Calculated properties

Within MACE-MPA-0 (machine-learned potential), IrRuO₄ in Cmmm, orthorhombic is found to have a Voigt–Reuss–Hill shear modulus of 83.52 GPa, an E_VRH of 225.8 GPa, a νH of 0.352, a longitudinal wave velocity of the polycrystalline aggregate of 6.383 km s⁻¹, a transverse acoustic velocity vT in polycrystalline form of 3.051 km s⁻¹ and a Debye temperature from elastic constants of 459.0 K.
Within HSE06@PBE, SnIn2ZrO6 in R32 is found to have a theoretical minimum direct energy gap of 2.730 eV.
ordered Cd₁.₅Mg₀.₅SnO₃ in P4mm, tetragonal was studied in rVV10 (remark: doubtful), where its average DOS within approximately ±0.4 eV of the Fermi level equals 0.082 states/eV per atom.
InCo₂Sb in P2₁, monoclinic (under 4 GPa) was studied in DFT (PBE), where its length of lattice vector a equals 4.964 angstrom, its unit-cell edge length b equals 4.951 angstrom, its lattice parameter c equals 5.011 angstrom, its ρ equals 9.574 g/cm³ and its nearest-neighbor distance averaged over all atoms equals 2.539 angstrom.
Fe2Pt3Pd3 in P4mm (+2.4% biaxial strain in the (001) plane) was studied in DFT (PBEsol), where its net spin moment equals 1.04 μB per atom.
ordered MoSe₁.₇₅Te₀.₂₅ in Pm, monoclinic (+3% equibiaxial strain in (001)) was studied in r2SCAN+rVV10, where its electron effective mass m* equals 0.68 m0.
Within DFT (PBE), ordered MgCuS₁.₂₅Se₀.₇₅ in R3m, rhombohedral is found to have an average DOS within approximately ±0.4 eV of the Fermi level of 0.547 states/eV per atom.
Within DFT (PBE), NaAgClBr in R3m is found to have an electron effective mass m* of 0.31 m0.
Within EAM (force field), Co₂Ta in Fd-3m, cubic is found to have a volume of 13.0 Å3/atom. Measurements on it find a volume of 12.59 Å³/atom (diffraction).
Within optB86b-vdW, Ga4Se3Te3 in C2 (on the lattice of Sc4Se3Te3) is found to have a theoretical band gap of 0.00 eV.
ordered InP₀.₅As₀.₅ in R3m, rhombohedral (+2.4% equibiaxial strain in (0001)) was studied in DFT (PBE), where its εzz (z normal to the (0001) plane) equals -1.309 %.
TaTiSi₂ in P-6m2, hexagonal (+2.4% uniaxial strain parallel to [001]) was studied in MACE-MPA-0 (machine-learned potential), where its lowest optical phonon frequency at Γ (imaginary shown as negative) equals 112.0 cm⁻¹.
MgPb₂Br₆ in P-3m1, trigonal was studied in WC, where its volume equals 30.4 Å3/atom.
PbCdO₃ in R32, rhombohedral was studied in DFT (PBE), where its theoretical band gap equals 0.00 eV.
Sc2B3As5 in Fmm2 (at 0.5 GPa) was studied in DFT (PBE), where its average DOS within approximately ±0.2 eV of the Fermi level equals 0.355 states/eV per atom.
Within rev-vdW-DF2, SiCl₃ in C2/m, monoclinic is found to have a lowest optical phonon frequency at Γ (imaginary shown as negative) of 26.93 cm⁻¹.